Calculated properties

MoRu (space group P-6m2), -2.4% biaxial strain in the (0001) plane | rev-vdW-DF2 | calculated bandgap 0.00 eV; vs experimental value: unstrained Mo0.5Ru0.5 (alloy): band gap = 0 eV (a metal, no gap)
zincblende zinc monosulfide (space group F$\bar{4}$3m, #216) | PBEsol | average electron effective mass 0.17 m0; vs experimental value: electron mass = 0.34 m_e (zincblende, average mass at zone centre)
wurtzite lithium fluoride, biaxially strained by +1% in the (11$\bar{2}$0) plane | PBEsol | ΔE vs. the undeformed cell 0.189 meV atom⁻¹ | average of the two in-plane principal stresses (tension taken as positive) 0.746 GPa
NaLiTa$_{2}$O$_{6}$ (space group R3, #146) | LDA | hole conductivity effective mass (directional harmonic mean) 2.323 m0
Pb$_{5}$S$_{2}$Se$_{3}$ (space group R$\bar{3}$m, #166) | PBE | average electron effective mass 0.14 m0
Sc$_{3}$BN$_{4}$ (space group Cmc2$_{1}$, #36) | LDA | cell volume per atom 11.0 A^3/atom
KLuTi$_{2}$O$_{6}$ (space group Amm2, #38) | PBE | average electron effective mass 1.89 m0
Mn6IrPd (space group P-6m2) | MACE-MPA-0 (machine-learned potential) | shear modulus (VRH average) 79.30 GPa | isotropic Young's modulus in the Voigt–Reuss–Hill (VRH) scheme 161.3 GPa | second-order elastic constant C$_{11}$ 206.4 GPa | second-order elastic constant C$_{12}$ 21.97 GPa | second-order elastic constant C$_{13}$ -28.29 GPa | second-order elastic constant C$_{33}$ 168.9 GPa
AuAgGa$_{2}$ (space group Fm$\bar{3}$m, #225) | PBE | softest optical mode frequency at q = 0 (negative if unstable) 62.55 cm-1
Hf3TiO8 (space group P4/mmm), on the lattice of Hf3ZrO8 | PBE | mean nearest-neighbour distance 2.202 Å | average distance from the Ti site to its 8 nearest neighbors 2.179 Å
lithium hexachloroniobate (space group R$\bar{3}$, #148), uniaxial strain ∥ [0001]: -0.8% | PET-OMat-S (machine-learned potential) | ΔE vs. the undeformed cell 0.123 meV atom⁻¹ | applied uniaxial stress (σ > 0 for tension) -0.201 GPa
hexagonal antiperovskite LiBa$_{3}$N | WC (remark: doubtful: it includes the strain energy of another functional's geometry) | formation energy -0.32 eV per atom
Ti$_{2}$TaVGe$_{2}$Si$_{6}$ (space group C2, #5), uniaxial strain ∥ [010]: -2% | PET-OMat-S (machine-learned potential) | cell volume per atom 14.2 A^3/atom
Pb$_{3}$SnTi$_{2}$O$_{9}$ (space group P4mm, #99) | PBE | density 7.505 g/cm³ | mean nearest-neighbour distance 2.036 Å | a 3.864 Å | lattice constant c 14.52 Å | average distance from the Sn site to its 5 nearest neighbors 2.053 Å
FeCl2 (space group C2/m), +1.5% uniaxial strain along [010] | rev-vdW-DF2 (remark: not the ground state) | calculated bandgap 0.00 eV
Na4Mg2SeS3 (space group Fmm2), +4.5% uniaxial strain along [010] | PBEsol | cell volume per atom 25.7 A^3/atom
spinel Y$_{2}$CdS$_{4}$, under 1 GPa | r²SCAN | a 11.20 Å | density 3.961 g/cm³ | mean nearest-neighbour distance 2.602 Å | smallest first-neighbour distance of yttrium 2.727 Å | longest Y bond length in the first coordination shell 2.727 Å | volumetric strain -1.406 %; vs experimental value: Y2CdS4 (spinel, Fd-3m) at ambient pressure: density = 3.94 g/cm³ (X-ray density); Y2CdS4 (Fd-3m) at ambient pressure: a = 11.216 Å (experimental value from ICSD)
WCo (space group P$\bar{6}$m2, #187) | SevenNet-0 (machine-learned potential) | formation energy 0.08 eV per atom
Li$_{2}$SbAsO$_{6}$ (space group R$\bar{3}$, #148), R$\bar{3}$-ordered, unlike-pair fraction 0% | r²SCAN | density 4.924 g/cm³ | mean nearest-neighbour distance 1.929 Å | a 5.009 Å | lattice constant c 28.54 Å
Ge$_{4}$S$_{2}$SeTe (space group Pm, #6), biaxially strained by +2% in the (001) plane | rev-vdW-DF2 (remark: doubtful) | average electron effective mass 0.25 m0
Mn$_{4}$InAlB$_{4}$ (space group Cmmm, #65), alternating spin-up and spin-down (001) planes | AM05 (remark: doubtful: it includes the strain energy of another functional's geometry) | energy relative to the FM-initialized state -5.85 meV per Mn atom
Sc2RuFeO6 (space group R3) | PET-OMat-S (machine-learned potential) | bulk modulus B$_{0}$ 178 GPa
Pb$_{3}$S$_{2}$Se (space group C2/m, #12) | PBE | smallest first-neighbour distance of selenium 3.068 Å | longest Se bond length in the first coordination shell 3.112 Å
Pd3NiGeSi3 (space group Pm) | PBEsol | cell volume per atom 14.2 A^3/atom
B2 CaCd | PET-OMat-S (machine-learned potential) (remark: without LO-TO splitting) | highest phonon wavenumber at q = 0 (without LO–TO splitting) 139 cm-1
SrPdGa$_{3}$ (space group Cmcm, #63), uniaxial strain ∥ [100]: +2% | r²SCAN | a 6.558 Å | unit-cell edge length b 10.38 Å | lattice constant c 5.968 Å | density 6.595 g/cm³ | mean nearest-neighbour distance 2.674 Å | smallest first-neighbour distance of palladium 2.522 Å
CaZn2 (space group P6/mmm), +2% biaxial strain in the (0001) plane | rSCAN | density of electronic states g(E) within roughly 0.2 eV on either side of the Fermi level 0.608 states/eV per atom | average Fermi velocity 5.942 10⁵ m/s
GaAl3O6 (space group Cm) | PBE | calculated smallest direct gap 3.889 eV; vs experimental value: GaAl3O6 (alloy, R-3c): band gap = 7.88 eV (film, XPS energy-loss onset)
Tl$_{3}$Br$_{2}$I (space group P$\bar{6}$m2, #187), uniaxial strain ∥ [0001]: +0.5% | PBEsol | softest optical mode frequency at q = 0 (negative if unstable) 28.71 cm-1 | direction-averaged optical dielectric constant 5.624 | direction-averaged n(0) 2.372
B2 RuTa | PBE | density of electronic states g(E) within roughly 0.2 eV on either side of the Fermi level 1.557 states/eV per atom | average Fermi velocity 3.343 10⁵ m/s
BaSrHfZrO6 (space group F-43m) | PBEsol | density 6.890 g/cm³ | mean nearest-neighbour distance 2.239 Å | a 8.289 Å | average distance from the Zr site to its 6 nearest neighbors 2.080 Å
CuIn (space group P4/mmm, #123), initial space group P4/mmm | PBE+D2 | calculated bandgap 0.00 eV